First-principles data

ZrWGe$_2$ (space group No. 187) was studied in PBEsol, where its calculated band gap equals 0.00 eV. Within LDA, ordered Cd$_{0.5}$Zn$_{0.5}$Te (space group No. 156) (fixed HgZnTe$_2$ cell) is found to have a m$_e$* of 0.07 m_e. ZrInN2 (space group P4/mmm) (1 + 1 superlattice) was studied in PBEsol, where its K$_0$ equals 201 GPa. Within PW91, rock-salt ZnO is found to have an average volume per atom of 10.1 Å3/atom. In the lab, ZnO (P63mc) shows a volume of 11.90 Å³/atom (298 K, diffraction). Cu3Au (space group Fm-3m) was studied in PBE, where its formation enthalpy equals 0.00 eV atom⁻¹. Experimentally, Cu3Au (phase not stated) has a formation enthalpy of -27.5 kJ/mol (298 K). Within MACE-MPA-0 (machine-learned potential), LuCdGe (space group P63mc) (remark: doubtful: it relaxed to a cell whose proportions differ from the given one's by over 8%) is found to have a K$_0$ of 62 GPa. Within r2SCAN, Li$_2$CN$_2$ (space group No. 139) is found to have a m$_e$* of 0.73 m_e. layered lithium cobalt oxide (space group R3̄m) (under biaxial strain of +1.2% in the (0001) plane) was studied in PBEsol (remark: without LO-TO splitting), where its maximum zone-center phonon frequency (no LO-TO splitting) equals 577 cm^-1. As measured, unstrained LiCoO2 (rhombohedral layered, R-3m) has a highest zone-centre phonon of 595 cm⁻¹ (Raman spectroscopy). Within PBEsol, SiOs (space group No. 221) is found to have a bulk resistivity at room temperature of 4.3 micro-ohm cm. Within LDA, NbW2 (space group I4/mmm) is found to have a formation enthalpy of -0.06 eV atom⁻¹. TlGaPAs (space group No. 160) was studied in PBEsol, where its K$_0$ equals 61 GPa. Within PBE, zinc-blende AlAs (space group F-43m) is found to have a m$_e$* of 0.32 m_e. Measurements on it find an electron mass of 0.71 m_e (density-of-states, X minimum). rock-salt InTe was studied in PBEsol, where its bulk resistivity at room temperature equals 18.0 micro-ohm cm. diamond-cubic Ge (pressure: 3 GPa) was studied in Tersoff (force field), where its average volume per atom equals 21.8 Å3/atom. Measurements on Ge (Fd-3m) at ambient pressure find a volume of 22.63 Å³/atom (diffraction). SrAlSiH (space group No. 156) ((0001) biaxial strain, ε = -2.25%) was studied in PET-OMat-S (machine-learned potential), where its E$_{strain}$ equals 9.842 meV/atom and its avg. in-plane stress (+ = tension) equals -3.802 GPa. tetragonal LaC$_2$ (space group No. 139) ((001) biaxial strain, ε = +1%) was studied in PBEsol, where its N(E) within ~0.2 eV of E$_F$ equals 0.340 states/eV per atom, its Fermi-surface average of v$_F$ equals 7.278 10⁵ m/s, its orientationally averaged unscreened plasma frequency equals 5.692 eV, its unscreened plasma energy in the basal plane equals 5.247 eV, its c-axis unscreened plasma energy equals 6.492 eV and its directionally averaged resistivity–mean free path product equals 12.40 10⁻¹⁶ Ω m².